formula, space group, system, method, remark, result, lab value
MgHg2Te3, Cmc2_1, -, optB86b-vdW, -, calculated lowest direct bandgap 0.248 eV, -
ordered Mg0.5Zn0.5RhN, P4/mmm, -, HSE06, without LO-TO splitting, highest phonon wavenumber at q = 0 (without LO–TO splitting) 750 1/cm, -
L12 AuNi3, -, -, MACE-MPA-0 (machine-learned potential), without LO-TO splitting, highest phonon wavenumber at q = 0 (without LO–TO splitting) 225 1/cm, -
wurtzite GaN, P6_3mc, +2% biaxial strain in the (11-20) plane, LDA, -, mean atomic volume 11.5 Å^3/atom, unstrained GaN (P63mc): volume = 11.52 Å³/atom (diffraction)